Simulation summary

hybrid DFT (HSE06) gives LaZrBiO6 in P312 (on the lattice of LaZrSbO6) a calculated band gap of 3.71 eV. hybrid DFT (HSE06) predicts that MnP-type PdSi in #62 (uniaxial strain ε = -3.6% along [001]) has a calculated band gap of 0.00 eV. Measurements on unstrained PdSi (B31, Pnma) find a band gap of 0 eV (a metal, no gap). WC gives LaPtSn in P-6m2 (-2.4% biaxial strain in the (11-20) plane) a calculated band gap of 0.00 eV. hybrid DFT (HSE06) predicts that CsMgSb in #129 has a calculated band gap of 1.34 eV. hybrid DFT (HSE06) gives B1 YN (+1.2% shear deformation between [001] and [110]) a calculated band gap of 1.05 eV. When unstrained YN (Fm-3m) is measured, the band gap is 1.5 eV. optB86b-vdW gives ordered TaW₀.₅Mo₀.₅ in #225 a calculated band gap of 0.00 eV. DFT-PBEsol gives Cd₂SiTe₄ in #121 a calculated band gap of 1.50 eV. HSE12s gives HfGe in Fm-3m a calculated band gap of 0.00 eV. In experiments on HfGe (Pnma), the band gap is 0 eV (metallic, no gap). PBEsol+DMFT predicts that Nb5Ni in Cmmm (-2% biaxial strain in the (001) plane) has a calculated band gap of 0.00 eV. DD-r2SCANH gives fluorite CaF₂ (+2.25% shear deformation between [110] and [001]) a calculated band gap of 12.77 eV. Experiment gives unstrained CaF2 (fluorite, Fm-3m) a band gap of 12.0 eV. evGW0@r2SCAN predicts that cooperite (PtS) (uniaxial strain ε = +1% along [100]) has a calculated band gap of 1.41 eV. When PtS (tetragonal, B17, P42/mmc) is measured, the band gap is 0.64 eV (polycrystal, thermal gap, p-type). DFT (r2SCAN) gives AlCo₃Pt₂ in #10 (remark: doubtful: the cell isn't fully relaxed) a calculated band gap of 0.00 eV. HSE03 gives D022 VAl3 in I4/mmm a calculated band gap of 0.00 eV. DFT-PBEsol predicts that Na₂MgCl₄ in #65 has a calculated band gap of 5.17 eV. DD-RSH-CAM predicts that Rb₃LaF₆ in #12 has a calculated band gap of 12.05 eV. hybrid DFT (HSE06) gives 2H-MoTe₂ in #194 (uniaxial ε_[11-20] = +2%, ε_⊥ = 0) a calculated band gap of 1.18 eV. Experimentally, unstrained MoTe2 (2H, P63/mmc) has a band gap of 1.0 eV (bulk, indirect). mBEEF predicts that HfCoGe2 in P4/nmm (+4.5% biaxial strain in the (110) plane, other dimensions held) has a calculated band gap of 0.00 eV. hybrid DFT (HSE06) predicts that ZrNbWPd in #71 (uniaxial strain ε = +2% along [010]) has a calculated band gap of 0.00 eV. PBE0 predicts that CsAcSe₂ in #194 (-0.8% (11-20) biaxial strain) has a calculated band gap of 3.98 eV. DFT-PBEsol gives antiperovskite Mg₃NAs in #221 a calculated band gap of 1.46 eV. DFT-PBEsol predicts that Rb₂ThBr₂I₄ in #12 has a calculated band gap of 3.13 eV. PBEsol+U predicts that La₂ZnPtO₆ in #148 has a calculated band gap of 1.86 eV. HISS predicts that RuZn₃ in #47 has a calculated band gap of 0.00 eV. r2SCAN+D3(BJ) predicts that COS in #160 has a calculated band gap of 5.11 eV.